* titanium monocarbide (TiC) (Fm3̄m), cell parameters taken from TiN: PBEsol electronic density of states near the Fermi level (within about 0.2 eV) 0.144 states/eV per atom, G_VRH 217.8 GPa, Young's modulus E in the Hill approximation 538.1 GPa, elastic stiffness constant C11 715.0 GPa, elastic stiffness constant C12 150.7 GPa, elastic stiffness constant C44 183.0 GPa; vs observed: unstrained TiC (Fm-3m): shear modulus 192.9 GPa (isotropic average), Young's modulus 460 GPa (sound velocity), C12 113 GPa, C44 178 GPa (single crystal, 298 K); unstrained TiC (cubic, Fm-3m): C11 500 GPa (single crystal, 298 K)
* TaMoS₃Se (P3m1): r2SCAN+D3(BJ) V/N 19.3 Å³ per atom
* Mg₈S₃Se₃Te₂ (P3m1): PET-OMat-S (machine-learned potential) bulk modulus 43 GPa
* TiPdGe (P6̄2m): LDA electronic density of states near the Fermi level (within about 0.2 eV) 0.506 states/eV per atom
* InGaAl₂AsP₂Sb (Pm), sheared by +1.5% between the [001] and [010] axes: PBEsol mean nearest-neighbor separation 2.441 Å, shortest Ga–neighbor distance in the first coordination shell 2.374 Å, longest center-to-vertex distance in the Ga coordination polyhedron 2.582 Å
* In₃Al₂As₂Sb₃ (Imm2), under uniaxial strain of -2% in the [001] direction: PBE longest center-to-vertex distance in the In coordination polyhedron 2.825 Å, average lateral strain 0.668 %
* BaPbSn₂O₆ (P4/mmm), under uniaxial strain of +1% in the [001] direction: r2SCAN average lateral strain -0.240 %
* CdZnTe₂ (P4̄m2): PBEsol+SOC V/N 31.0 Å³ per atom
* Ba2RuSnO6 (P4/mmm): PBE electronic density of states near the Fermi level (within about 0.2 eV) 0.379 states/eV per atom, spin polarization near EF 10.56 %, maximum spin magnetic moment on a single atom 0.856 μ_B
* niobium(V) oxide (Nb₂O₅) (Cmmm), under uniaxial strain of -1.2% in the [100] direction: WC strain energy 1.460 meV/atom, longitudinal stress in uniaxial tension (+) or compression (−) -2.692 GPa
* Mg₂CdZn₅O₈ (R3m): PBE directional harmonic mean hole mass ⟨1/mh*⟩⁻¹ 0.733 mₑ
* Ag₂Sn₃ (P3̄m1): PET-OMat-S (machine-learned potential) (remark: doubtful: it relaxed to a cell whose proportions differ from the given one's by over 8%; without LO-TO splitting) highest phonon wavenumber at q = 0 (without LO–TO splitting) 108 1/cm